Relaxed structures from a DFT study of Ni on Zr's site in ZrO2 (P21/c)

They can include metastable forms and reference structures, such as a clean host or a free molecule. Learned potentials proposed many of the starting structures, and made any amorphous part.

A periodic cell (NiO48Zr23, charge -3, net moment 1 μB), relaxed in DD-RSH-CAM with forces of up to 0.14 eV/Å left:
72
Lattice="6.0144 -5.2253 -5.2696 6.0144 5.2253 -5.2696 3.4302 0 10.5104" pbc="T T T"
O 8.505 0.878 -7.091
Zr 10.315 -0.175 -6.826
Zr 7.354 2.412 -6.375
Zr 7.389 -2.883 -6.305
O 9.091 -1.665 -6.058
O 10.971 1.273 -5.331
O 6.192 3.866 -5.199
O 6.238 -1.247 -5.129
O 11.434 -1.234 -5.118
O 8.148 -3.368 -4.462
O 8.122 1.756 -4.48
Zr 9.823 -2.341 -4.197
Zr 4.729 -2.448 -4.12
Zr 6.935 0.232 -3.763
Zr 12.09 0.263 -3.718
O 8.672 -0.827 -3.423
O 5.396 1.308 -2.809
O 10.518 1.387 -2.746
O 5.181 -3.756 -2.599
O 5.872 -1.303 -2.518
O 10.967 -1.294 -2.491
O 5.664 3.766 -2.438
O 7.697 0.926 -1.852
O 2.668 0.978 -1.945
O 12.848 0.932 -1.842
O 7.716 -4.261 -1.673
Zr 4.271 -0.213 -1.575
Zr 9.394 -0.191 -1.528
Zr 14.611 -0.181 -1.527
Zr 6.485 -2.848 -1.122
Zr 6.485 2.411 -1.123
O 3.063 -1.699 -0.817
O 8.214 -1.67 -0.782
O 8.212 3.513 -0.822
O 4.954 1.291 -0.158
O 10.076 1.299 -0.141
O 5.379 -1.237 0.115
O 10.535 -1.233 0.129
Ni 1.176 0.163 0.847
O 7.264 1.748 0.792
O 12.373 1.762 0.792
O 7.246 -3.432 0.854
Zr 8.979 -2.371 1.093
Zr 3.821 -2.338 1.105
Zr 8.974 2.876 1.077
Zr 6.066 0.245 1.52
Zr 11.216 0.252 1.525
O 7.783 -0.857 1.824
O 12.907 -0.855 1.8
O 2.709 -0.833 1.785
O 7.799 4.369 1.83
O 9.695 -3.89 2.471
O 4.531 1.388 2.48
O 9.646 1.382 2.476
O 4.998 -1.318 2.743
O 10.07 -1.342 2.742
O 10.136 3.901 2.716
O 6.842 0.928 3.398
Zr 3.291 -0.159 3.653
Zr 8.542 -0.229 3.73
Zr 5.655 2.419 4.144
Zr 5.64 -2.791 4.157
O 7.326 -1.67 4.46
O 7.321 3.561 4.461
O 9.069 -3.857 5.119
O 4.106 1.314 5.12
O 9.242 1.258 5.094
O 4.509 -1.237 5.372
O 6.434 1.726 5.999
Zr 8.118 2.887 6.367
Zr 5.242 0.243 6.755
O 6.935 -0.896 7.076

A periodic cell (NiO48Zr23, charge -4), relaxed in DD-RSH-CAM with forces of up to 0.16 eV/Å left:
72
Lattice="6.0144 -5.2253 -5.2696 6.0144 5.2253 -5.2696 3.4302 0 10.5104" pbc="T T T"
O 8.466 0.833 -7.1
Zr 10.3 -0.209 -6.836
Zr 7.356 -2.882 -6.406
Zr 7.322 2.412 -6.371
O 9.054 -1.695 -6.097
O 10.925 1.218 -5.334
O 6.123 3.812 -5.322
O 6.253 -1.292 -5.159
O 11.4 -1.303 -5.124
O 8.162 -3.477 -4.661
O 8.075 1.747 -4.473
Zr 4.753 -2.507 -4.163
Zr 9.764 -2.4 -4.201
Zr 9.816 2.851 -4.171
Zr 6.905 0.196 -3.775
Zr 12.062 0.228 -3.773
O 8.661 -0.836 -3.47
Ni 7.663 -4.132 -3.102
O 5.358 1.276 -2.827
O 10.485 1.343 -2.756
O 5.06 -3.775 -2.613
O 5.826 -1.317 -2.549
O 10.929 -1.336 -2.505
O 5.621 3.707 -2.449
O 7.655 0.849 -1.854
O 2.561 0.881 -1.929
O 12.805 0.861 -1.87
Zr 4.249 -0.263 -1.585
Zr 9.384 -0.229 -1.551
Zr 14.571 -0.228 -1.549
O 7.428 -4.671 -1.375
Zr 6.492 -2.889 -1.156
Zr 6.458 2.372 -1.141
O 3.047 -1.741 -0.824
O 8.208 -1.732 -0.805
O 8.258 3.352 -0.838
O 4.935 1.242 -0.191
O 10.079 1.25 -0.149
O 5.355 -1.268 0.087
O 10.513 -1.27 0.114
O 7.24 1.706 0.788
O 12.39 1.709 0.753
O 7.204 -3.419 0.89
Zr 8.956 -2.405 1.068
Zr 8.957 2.82 1.062
Zr 6.06 0.199 1.501
Zr 11.215 0.222 1.516
O 7.802 -0.869 1.802
O 12.891 -0.888 1.771
O 7.777 4.332 1.787
O 2.757 -0.922 1.881
O 9.689 -3.921 2.397
O 4.603 1.344 2.449
O 9.627 1.354 2.465
O 5.055 -1.369 2.746
O 10.067 -1.372 2.721
O 10.116 3.883 2.677
O 6.858 0.896 3.403
Zr 3.289 -0.255 3.677
Zr 8.528 -0.253 3.719
Zr 5.641 -2.844 4.129
Zr 5.628 2.38 4.119
O 7.322 -1.707 4.437
O 7.241 3.561 4.436
O 9.092 -3.845 4.917
O 9.216 1.207 5.093
O 4.07 1.273 5.071
O 4.504 -1.282 5.353
O 6.414 1.699 5.992
Zr 8.131 2.879 6.324
Zr 5.236 0.195 6.715
O 6.922 -0.946 7.048

A periodic cell (NiO48Zr23, charge -4), relaxed in DD-RSH-CAM with forces of up to 0.18 eV/Å left:
72
Lattice="6.0144 -5.2253 -5.2696 6.0144 5.2253 -5.2696 3.4302 0 10.5104" pbc="T T T"
O 8.478 0.852 -7.116
Zr 10.308 -0.201 -6.844
Zr 7.361 -2.883 -6.407
Zr 7.322 2.41 -6.37
O 9.057 -1.667 -6.11
O 10.904 1.221 -5.332
O 6.124 3.813 -5.321
O 6.258 -1.295 -5.157
O 11.407 -1.305 -5.132
O 8.23 -3.5 -4.717
O 8.072 1.747 -4.47
Zr 4.758 -2.504 -4.163
Zr 9.79 -2.384 -4.235
Zr 9.8 2.863 -4.16
Zr 6.9 0.191 -3.772
Zr 12.072 0.241 -3.777
O 8.646 -0.869 -3.463
Ni 7.586 -4.291 -3.156
O 5.358 1.28 -2.83
O 10.482 1.347 -2.756
O 5.102 -3.796 -2.63
O 5.807 -1.301 -2.546
O 10.942 -1.321 -2.514
O 5.634 3.711 -2.453
O 2.569 0.888 -1.952
O 7.66 0.843 -1.858
O 12.803 0.863 -1.865
Zr 4.241 -0.26 -1.586
Zr 9.391 -0.229 -1.554
Zr 14.571 -0.226 -1.548
O 7.47 -4.673 -1.261
Zr 6.482 -2.882 -1.127
Zr 6.461 2.364 -1.148
O 3.039 -1.739 -0.817
O 8.228 -1.746 -0.815
O 8.263 3.329 -0.847
O 4.944 1.249 -0.197
O 10.083 1.247 -0.144
O 5.344 -1.262 0.096
O 10.517 -1.272 0.108
O 7.234 1.705 0.792
O 12.394 1.711 0.751
O 7.194 -3.389 0.924
Zr 8.955 -2.399 1.076
Zr 8.949 2.816 1.066
Zr 6.041 0.204 1.51
Zr 11.218 0.226 1.512
O 7.794 -0.858 1.798
O 12.895 -0.886 1.764
O 7.779 4.333 1.788
O 2.74 -0.887 1.879
O 9.692 -3.916 2.402
O 4.563 1.361 2.449
O 9.623 1.355 2.467
O 10.069 -1.361 2.716
O 10.116 3.883 2.682
O 5.045 -1.365 2.751
O 6.842 0.898 3.399
Zr 3.274 -0.253 3.72
Zr 8.524 -0.254 3.712
Zr 5.639 -2.842 4.129
Zr 5.627 2.387 4.116
O 7.323 -1.703 4.439
O 7.248 3.558 4.431
O 9.103 -3.848 4.926
O 9.215 1.201 5.089
O 4.08 1.28 5.081
O 4.492 -1.282 5.358
O 6.416 1.7 5.985
Zr 8.132 2.877 6.32
Zr 5.236 0.197 6.715
O 6.914 -0.953 7.05

A periodic cell (NiO48Zr23, charge -3, net moment 1 μB), relaxed in DD-RSH-CAM with forces of up to 0.11 eV/Å left:
72
Lattice="6.0144 -5.2253 -5.2696 6.0144 5.2253 -5.2696 3.4302 0 10.5104" pbc="T T T"
O 8.495 0.861 -7.112
Zr 10.303 -0.195 -6.839
Zr 7.334 2.387 -6.37
Zr 7.393 -2.872 -6.323
O 9.058 -1.66 -6.064
O 10.97 1.233 -5.345
O 6.157 3.821 -5.241
O 6.233 -1.292 -5.124
O 11.408 -1.274 -5.111
O 8.149 -3.389 -4.507
O 8.111 1.71 -4.496
Zr 9.793 -2.373 -4.192
Zr 9.825 2.85 -4.163
Zr 4.729 -2.491 -4.131
Zr 6.918 0.209 -3.759
Zr 12.06 0.231 -3.726
O 8.644 -0.866 -3.407
O 5.367 1.271 -2.806
O 10.507 1.359 -2.751
O 5.163 -3.777 -2.609
O 5.856 -1.331 -2.51
O 10.939 -1.324 -2.48
O 5.632 3.719 -2.425
O 2.593 0.914 -1.895
O 7.692 0.921 -1.867
O 12.832 0.899 -1.853
O 7.751 -4.234 -1.697
Zr 4.254 -0.26 -1.562
Zr 9.375 -0.223 -1.521
Zr 14.56 -0.227 -1.53
Zr 6.481 -2.885 -1.129
Zr 6.46 2.377 -1.119
O 3.06 -1.748 -0.82
O 8.185 -1.67 -0.759
O 8.175 3.506 -0.791
O 4.94 1.254 -0.161
O 10.071 1.269 -0.141
O 5.361 -1.265 0.12
O 10.512 -1.273 0.139
O 7.243 -3.488 0.841
O 7.261 1.697 0.785
O 12.387 1.709 0.769
Ni 1.186 0.109 0.853
Zr 8.963 -2.405 1.097
Zr 8.956 2.845 1.08
Zr 6.056 0.213 1.525
Zr 11.206 0.223 1.526
O 2.705 -0.922 1.827
O 7.769 -0.901 1.843
O 12.888 -0.895 1.8
O 7.761 4.317 1.85
O 9.684 -3.917 2.457
O 4.528 1.359 2.473
O 9.633 1.355 2.477
O 10.106 3.884 2.715
O 10.068 -1.364 2.757
O 5.002 -1.343 2.756
O 6.839 0.908 3.399
Zr 3.272 -0.2 3.647
Zr 8.525 -0.26 3.736
Zr 5.627 -2.818 4.157
Zr 5.63 2.381 4.152
O 7.316 -1.702 4.471
O 7.267 3.552 4.472
O 9.126 -3.897 5.035
O 9.228 1.213 5.099
O 4.101 1.276 5.125
O 4.498 -1.285 5.38
O 6.428 1.686 6.013
Zr 8.115 2.864 6.361
Zr 5.224 0.206 6.755
O 6.922 -0.942 7.087

A periodic cell (NiO48Zr23, charge +2, net moment 4 μB), relaxed in DD-RSH-CAM with forces of up to 0.21 eV/Å left:
72
Lattice="6.0144 -5.2253 -5.2696 6.0144 5.2253 -5.2696 3.4302 0 10.5104" pbc="T T T"
O 8.537 0.918 -7.1
Zr 10.246 -0.193 -6.814
Zr 7.366 2.431 -6.344
O 9.065 -1.766 -5.927
O 10.936 1.292 -5.363
O 6.236 -1.215 -5.157
O 11.439 -1.227 -5.116
O 6.156 3.988 -5.145
O 7.069 -3.784 -4.759
O 8.158 1.709 -4.463
Zr 9.903 2.72 -4.2
Zr 4.708 -2.361 -4.113
Zr 10.02 -2.283 -4.142
Zr 6.944 0.212 -3.76
Zr 12.172 0.241 -3.725
O 8.645 -0.985 -3.407
O 5.406 1.318 -2.778
O 10.589 1.304 -2.754
O 5.314 -3.893 -2.66
O 5.81 -1.321 -2.515
O 11.014 -1.342 -2.518
O 5.752 3.823 -2.438
O 7.79 -4.226 -1.955
O 7.739 0.896 -1.869
O 12.964 0.95 -1.886
O 2.582 0.974 -1.87
Zr 4.23 -0.19 -1.538
Zr 9.415 -0.231 -1.544
Zr 6.414 -2.755 -1.108
Zr 6.521 2.357 -1.141
O 8.205 3.582 -0.875
O 8.197 -1.75 -0.838
O 3.053 -1.66 -0.702
O 4.93 1.296 -0.128
O 10.126 1.281 -0.15
O 5.4 -1.276 0.107
O 10.503 -1.268 0.103
O 7.285 -3.544 0.7
O 7.284 1.715 0.739
O 12.485 1.674 0.749
Zr 8.948 -2.383 1.056
Zr 8.996 2.81 1.075
Zr 6.092 0.226 1.501
Zr 11.221 0.246 1.509
O 7.745 -0.92 1.833
Ni 0.764 -0.047 1.761
O 2.519 -0.974 1.89
O 12.859 -0.96 1.907
O 7.804 4.279 1.86
O 9.707 -3.85 2.423
O 4.422 1.318 2.447
O 9.655 1.37 2.468
O 4.927 -1.358 2.723
O 10.066 -1.272 2.709
O 10.133 3.894 2.746
O 6.799 0.919 3.365
Zr 8.521 -0.184 3.733
Zr 8.576 4.932 3.718
Zr 3.528 -0.251 3.784
Zr 10.821 -2.716 3.956
Zr 5.71 -2.857 4.17
Zr 5.659 2.404 4.176
O 7.335 -1.659 4.512
O 7.298 3.553 4.489
O 9.257 -3.776 5.022
O 4.105 1.253 5.104
O 9.247 1.31 5.106
O 4.541 -1.28 5.379
O 6.434 1.689 6.007
Zr 8.123 2.855 6.356
Zr 5.233 0.232 6.774
O 6.899 -0.93 7.146

A periodic cell (NiO48Zr23, charge -1, net moment 3 μB), relaxed in DD-RSH-CAM with forces of up to 0.21 eV/Å left:
72
Lattice="6.0144 -5.2253 -5.2696 6.0144 5.2253 -5.2696 3.4302 0 10.5104" pbc="T T T"
O 8.566 0.923 -7.122
Zr 10.269 -0.236 -6.809
Zr 7.337 -2.882 -6.358
Zr 7.346 2.424 -6.364
O 9.034 -1.724 -6.026
O 10.958 1.269 -5.44
O 11.355 -1.282 -5.13
O 6.218 -1.238 -5.125
O 6.238 4.04 -5.122
O 8.046 -3.578 -4.478
O 8.12 1.708 -4.492
Zr 9.745 -2.432 -4.171
Zr 9.799 2.86 -4.167
Zr 12.065 0.213 -3.759
Zr 6.917 0.233 -3.746
O 8.602 -0.919 -3.406
O 5.455 -3.959 -2.819
O 5.375 1.338 -2.78
O 10.505 1.34 -2.8
O 5.8 -1.37 -2.501
O 10.932 -1.346 -2.499
O 5.807 3.863 -2.479
O 7.741 -4.297 -1.891
O 2.555 0.9 -1.872
O 7.696 0.915 -1.864
O 12.826 0.92 -1.897
Zr 4.24 -0.237 -1.543
Zr 9.39 -0.223 -1.537
Zr 14.564 -0.188 -1.532
Zr 6.503 -2.863 -1.144
Zr 6.486 2.393 -1.111
O 3.046 -1.708 -0.777
O 8.191 -1.703 -0.784
O 8.185 3.534 -0.773
O 4.935 1.264 -0.151
O 10.091 1.273 -0.155
O 5.363 -1.271 0.13
O 10.515 -1.265 0.133
O 7.276 -3.55 0.74
O 7.269 1.694 0.762
O 12.419 1.69 0.751
Zr 8.963 -2.395 1.09
Zr 8.957 2.852 1.096
Zr 6.063 0.226 1.506
Zr 11.217 0.23 1.525
Ni 1.026 0.199 1.713
O 7.75 -0.925 1.85
O 2.586 -0.899 1.866
O 12.902 -0.92 1.857
O 7.745 4.304 1.855
O 9.689 -3.902 2.428
O 4.516 1.332 2.473
O 9.662 1.348 2.478
O 10.087 3.885 2.747
O 4.923 -1.346 2.757
O 10.069 -1.35 2.76
O 6.847 0.932 3.378
Zr 3.39 -0.222 3.725
Zr 8.527 -0.227 3.729
Zr 5.637 -2.838 4.149
Zr 5.657 2.4 4.15
O 7.297 -1.667 4.482
O 7.33 3.562 4.49
O 9.096 -3.817 4.957
O 4.101 1.28 5.095
O 9.231 1.303 5.101
O 4.502 -1.268 5.392
O 6.437 1.711 6.012
Zr 8.152 -2.452 6.33
Zr 8.155 2.903 6.347
Zr 5.25 0.227 6.756
O 6.916 -0.937 7.104

A periodic cell (NiO48Zr23, charge +1, net moment 3 μB), relaxed in DD-RSH-CAM with forces of up to 0.19 eV/Å left:
72
Lattice="6.0144 -5.2253 -5.2696 6.0144 5.2253 -5.2696 3.4302 0 10.5104" pbc="T T T"
O 8.527 0.884 -7.094
Zr 10.251 -0.156 -6.812
Zr 7.364 2.413 -6.345
O 9.057 -1.789 -5.929
O 10.969 1.296 -5.376
O 6.251 -1.245 -5.158
O 11.439 -1.218 -5.135
O 6.203 3.994 -5.101
O 7.009 -3.867 -4.698
O 8.15 1.69 -4.491
Zr 9.84 2.84 -4.178
Zr 4.697 -2.366 -4.105
Zr 10.037 -2.275 -4.143
Zr 6.947 0.214 -3.76
Zr 12.141 0.285 -3.732
O 8.648 -0.98 -3.41
O 5.406 1.341 -2.767
O 10.578 1.361 -2.763
O 5.249 -3.907 -2.696
O 5.821 -1.344 -2.517
O 11.017 -1.308 -2.52
O 5.818 3.878 -2.488
O 7.684 -4.323 -1.976
O 7.74 0.906 -1.885
O 12.943 0.971 -1.885
O 2.567 0.947 -1.846
Zr 4.243 -0.21 -1.527
Zr 9.417 -0.224 -1.542
Zr 6.487 -2.858 -1.163
Zr 6.545 2.355 -1.121
O 3.063 -1.713 -0.784
O 8.197 -1.698 -0.808
O 8.202 3.539 -0.793
O 10.115 1.281 -0.153
O 4.931 1.31 -0.13
O 10.529 -1.258 0.101
O 5.374 -1.243 0.115
O 7.318 -3.551 0.692
O 7.284 1.685 0.74
O 12.456 1.695 0.758
Zr 8.962 -2.373 1.047
Zr 8.987 2.827 1.077
Zr 6.077 0.214 1.51
Zr 11.23 0.246 1.505
O 2.6 -0.917 1.841
O 12.883 -0.959 1.901
O 7.75 -0.931 1.854
Ni 0.92 -0.117 1.854
O 7.778 4.286 1.873
O 9.702 -3.859 2.423
O 4.504 1.383 2.458
O 9.669 1.356 2.471
O 10.089 -1.304 2.711
O 4.929 -1.31 2.753
O 10.11 3.888 2.752
O 6.839 0.927 3.379
Zr 3.389 -0.212 3.717
Zr 8.524 -0.199 3.729
Zr 8.55 4.935 3.706
Zr 10.814 -2.74 3.981
Zr 5.667 -2.814 4.164
Zr 5.65 2.384 4.157
O 7.335 -1.663 4.512
O 7.324 3.54 4.491
O 9.236 -3.815 5.032
O 4.09 1.274 5.082
O 9.232 1.291 5.113
O 4.521 -1.269 5.391
O 6.42 1.694 6.009
Zr 8.125 2.853 6.35
Zr 5.22 0.226 6.76
O 6.912 -0.906 7.127

A periodic cell (NiO48Zr23, charge +2, net moment 4 μB), relaxed in HSE06 with forces of up to 0.14 eV/Å left:
72
Lattice="6.0144 -5.2253 -5.2696 6.0144 5.2253 -5.2696 3.4302 0 10.5104" pbc="T T T"
O 8.538 0.916 -7.082
Zr 10.231 -0.208 -6.787
Zr 7.378 2.415 -6.345
O 9.069 -1.775 -5.929
O 10.956 1.297 -5.402
O 6.256 -1.208 -5.177
O 11.445 -1.231 -5.125
O 6.163 4.1 -5.044
O 7.054 -3.806 -4.699
O 8.166 1.706 -4.456
Zr 9.922 2.749 -4.219
Zr 10.026 -2.297 -4.131
Zr 6.951 0.21 -3.756
Zr 12.171 0.25 -3.733
O 8.647 -0.99 -3.417
O 5.288 -3.978 -2.753
O 5.393 1.314 -2.765
O 10.585 1.326 -2.768
O 5.823 -1.37 -2.528
O 11.039 -1.329 -2.524
O 5.778 3.828 -2.441
O 7.721 -4.292 -2.013
O 7.729 0.876 -1.859
O 12.949 0.957 -1.87
O 2.573 0.954 -1.845
Zr 4.256 -0.204 -1.533
Zr 9.43 -0.227 -1.544
Zr 6.522 -2.843 -1.173
Zr 6.534 2.339 -1.119
O 8.215 3.534 -0.873
O 8.22 -1.719 -0.827
O 3.046 -1.659 -0.716
O 10.108 1.286 -0.155
O 4.914 1.293 -0.116
O 5.413 -1.266 0.099
O 10.546 -1.256 0.094
O 7.313 -3.55 0.692
O 7.276 1.718 0.764
O 12.459 1.7 0.756
Zr 8.969 -2.371 1.053
Zr 9 2.819 1.079
Zr 6.078 0.21 1.506
Zr 11.227 0.247 1.496
O 7.75 -0.923 1.841
O 7.816 4.306 1.842
O 2.449 -0.984 1.855
O 12.865 -0.965 1.906
Ni 0.723 -0.026 1.858
O 9.689 -3.857 2.435
O 4.458 1.346 2.464
O 9.661 1.363 2.475
O 4.876 -1.324 2.71
O 10.093 -1.283 2.694
O 10.136 3.892 2.777
O 6.812 0.905 3.391
Zr 8.533 -0.18 3.722
Zr 8.57 4.961 3.723
Zr 3.417 -0.176 3.757
Zr 10.823 -2.726 3.96
Zr 5.669 -2.819 4.159
Zr 5.659 2.394 4.165
O 7.341 -1.666 4.494
O 7.354 3.519 4.467
O 9.269 -3.772 5.027
O 4.08 1.275 5.105
O 9.243 1.336 5.12
O 4.532 -1.266 5.38
O 6.415 1.7 6.025
Zr 8.13 -2.357 6.377
Zr 8.114 2.847 6.363
Zr 5.221 0.223 6.774
O 6.907 -0.918 7.132

A periodic cell (NiO48Zr23, charge +1, net moment 3 μB), relaxed in HSE06 with forces of up to 0.19 eV/Å left:
72
Lattice="6.0144 -5.2253 -5.2696 6.0144 5.2253 -5.2696 3.4302 0 10.5104" pbc="T T T"
O 8.508 0.855 -7.061
Zr 10.255 -0.165 -6.813
Zr 7.356 2.417 -6.345
O 9.065 -1.801 -5.944
O 10.953 1.285 -5.367
O 6.271 -1.247 -5.171
O 11.448 -1.232 -5.147
O 6.211 3.982 -5.142
O 6.991 -3.844 -4.667
O 8.132 1.723 -4.454
Zr 9.851 2.829 -4.185
Zr 4.705 -2.367 -4.104
Zr 10.034 -2.287 -4.147
Zr 6.942 0.211 -3.756
Zr 12.137 0.277 -3.73
O 8.643 -0.986 -3.427
O 5.387 1.341 -2.759
O 10.556 1.353 -2.756
O 5.237 -3.896 -2.688
O 5.834 -1.337 -2.521
O 11.033 -1.306 -2.526
O 5.824 3.871 -2.501
O 7.707 -4.304 -1.938
O 7.722 0.884 -1.859
O 12.933 0.95 -1.861
O 2.544 0.925 -1.82
Zr 4.246 -0.207 -1.529
Zr 9.421 -0.225 -1.544
Zr 6.487 -2.851 -1.158
Zr 6.537 2.357 -1.119
O 3.075 -1.734 -0.804
O 8.216 -1.717 -0.829
O 8.217 3.52 -0.826
O 4.913 1.302 -0.119
O 10.101 1.28 -0.142
O 5.392 -1.254 0.108
O 10.544 -1.258 0.093
O 7.297 -3.525 0.721
O 7.264 1.715 0.766
O 12.439 1.719 0.785
Zr 8.966 -2.374 1.044
Zr 8.992 2.827 1.072
Zr 6.071 0.21 1.514
Zr 11.227 0.243 1.508
O 2.631 -0.865 1.805
O 7.763 -0.908 1.83
Ni 0.945 -0.112 1.847
O 7.793 4.309 1.838
O 12.893 -0.942 1.878
O 9.68 -3.864 2.439
O 4.484 1.381 2.471
O 9.652 1.359 2.484
O 4.941 -1.319 2.741
O 10.097 -1.304 2.696
O 10.132 3.886 2.732
O 6.819 0.903 3.404
Zr 3.399 -0.203 3.72
Zr 8.532 -0.196 3.724
Zr 8.563 4.938 3.696
Zr 10.804 -2.74 3.983
Zr 5.665 -2.815 4.167
Zr 5.643 2.389 4.16
O 7.357 -1.688 4.491
O 7.337 3.522 4.458
O 9.222 -3.821 5.045
O 4.076 1.275 5.102
O 9.221 1.286 5.127
O 4.535 -1.266 5.375
O 6.403 1.72 6.034
Zr 8.133 2.856 6.339
Zr 5.217 0.227 6.761
O 6.928 -0.881 7.103

A periodic cell (NiO48Zr23, net moment 4 μB), relaxed in HSE06 with forces of up to 0.13 eV/Å left:
72
Lattice="6.0144 -5.2253 -5.2696 6.0144 5.2253 -5.2696 3.4302 0 10.5104" pbc="T T T"
O 8.556 0.914 -7.103
Zr 10.26 -0.226 -6.804
Zr 7.358 2.416 -6.359
O 9.063 -1.738 -6.013
O 10.949 1.278 -5.424
O 11.41 -1.265 -5.136
O 6.274 -1.249 -5.147
O 6.245 4.058 -5.082
O 8.125 1.705 -4.469
O 8.068 -3.667 -4.442
Zr 9.912 -2.359 -4.16
Zr 9.82 2.848 -4.172
Zr 6.924 0.223 -3.745
Zr 12.103 0.245 -3.748
O 8.61 -0.977 -3.426
O 5.418 -3.961 -2.806
O 5.376 1.335 -2.76
O 10.506 1.343 -2.785
O 5.819 -1.378 -2.524
O 10.984 -1.332 -2.526
O 5.83 3.862 -2.482
O 7.701 -4.342 -1.86
O 7.704 0.88 -1.85
O 12.838 0.921 -1.87
O 2.536 0.897 -1.791
Zr 4.252 -0.23 -1.542
Zr 9.414 -0.223 -1.542
Zr 14.585 -0.173 -1.518
Zr 6.492 -2.85 -1.143
Zr 6.521 2.38 -1.112
O 3.062 -1.722 -0.786
O 8.217 -1.726 -0.819
O 8.22 3.51 -0.798
O 4.922 1.279 -0.128
O 10.089 1.276 -0.143
O 5.389 -1.262 0.11
O 10.544 -1.256 0.102
O 7.274 -3.509 0.754
O 7.259 1.724 0.784
O 12.423 1.715 0.771
Zr 8.976 -2.385 1.062
Zr 8.968 2.858 1.104
Zr 6.071 0.219 1.511
Zr 11.219 0.241 1.513
O 7.778 -0.894 1.822
Ni 0.926 0.043 1.766
O 7.785 4.346 1.837
O 2.606 -0.902 1.857
O 12.907 -0.913 1.852
O 9.692 -3.878 2.427
O 4.515 1.355 2.487
O 9.658 1.356 2.488
O 4.951 -1.331 2.744
O 10.097 -1.331 2.726
O 10.114 3.897 2.765
O 6.843 0.919 3.403
Zr 3.404 -0.217 3.725
Zr 8.533 -0.205 3.722
Zr 10.741 -2.817 4.074
Zr 5.64 -2.823 4.155
Zr 5.665 2.403 4.161
O 7.314 -1.658 4.472
O 7.367 3.543 4.473
O 9.123 -3.777 4.947
O 4.09 1.281 5.097
O 9.224 1.302 5.12
O 4.524 -1.262 5.392
O 6.418 1.728 6.045
Zr 8.155 -2.439 6.324
Zr 8.149 2.885 6.354
Zr 5.242 0.219 6.765
O 6.93 -0.898 7.097

A periodic cell (NiO48Zr23, net moment 2 μB), relaxed in HSE06 with forces of up to 0.18 eV/Å left:
72
Lattice="6.0144 -5.2253 -5.2696 6.0144 5.2253 -5.2696 3.4302 0 10.5104" pbc="T T T"
O 8.562 0.933 -7.117
Zr 10.259 -0.234 -6.806
Zr 7.36 2.425 -6.357
O 9.061 -1.719 -6.008
O 10.942 1.287 -5.437
O 6.269 -1.234 -5.153
O 11.41 -1.259 -5.12
O 6.253 4.109 -5.02
O 8.072 -3.633 -4.456
O 8.13 1.704 -4.474
Zr 9.909 -2.358 -4.158
Zr 9.813 2.848 -4.182
Zr 4.727 2.898 -4.138
Zr 6.925 0.223 -3.747
Zr 12.107 0.244 -3.748
O 8.611 -0.978 -3.42
O 5.457 -3.999 -2.849
O 5.376 1.311 -2.765
O 10.507 1.344 -2.792
O 5.814 -1.391 -2.53
O 10.985 -1.33 -2.52
O 5.791 3.818 -2.436
O 7.683 -4.379 -1.904
O 7.707 0.88 -1.853
O 12.846 0.933 -1.882
O 2.543 0.905 -1.799
Zr 4.251 -0.231 -1.547
Zr 9.414 -0.225 -1.54
Zr 14.594 -0.158 -1.5
Zr 6.485 -2.855 -1.159
Zr 6.513 2.367 -1.107
O 3.061 -1.716 -0.783
O 8.212 -1.737 -0.829
O 8.212 3.514 -0.787
O 4.917 1.275 -0.126
O 10.087 1.276 -0.145
O 5.394 -1.271 0.103
O 10.537 -1.259 0.102
O 7.285 -3.533 0.722
O 7.261 1.717 0.79
O 12.432 1.703 0.757
Zr 8.973 -2.386 1.057
Zr 8.964 2.86 1.113
Zr 6.066 0.22 1.509
Zr 11.216 0.243 1.512
O 7.765 -0.907 1.827
O 2.584 -0.895 1.864
O 12.892 -0.919 1.86
Ni 0.971 0.028 1.854
O 7.783 4.341 1.851
O 9.697 -3.874 2.413
O 4.513 1.353 2.489
O 9.655 1.359 2.49
O 4.938 -1.335 2.741
O 10.09 -1.323 2.723
O 10.111 3.904 2.78
O 6.844 0.924 3.396
Zr 3.412 -0.231 3.729
Zr 8.532 -0.201 3.723
Zr 10.747 -2.81 4.065
Zr 5.64 -2.83 4.155
Zr 5.673 2.407 4.164
O 7.303 -1.646 4.477
O 7.381 3.551 4.486
O 9.111 -3.734 4.902
O 4.094 1.275 5.09
O 9.228 1.317 5.12
O 4.523 -1.265 5.394
O 6.424 1.727 6.041
Zr 8.163 -2.447 6.31
Zr 5.25 0.221 6.765
O 6.926 -0.913 7.099
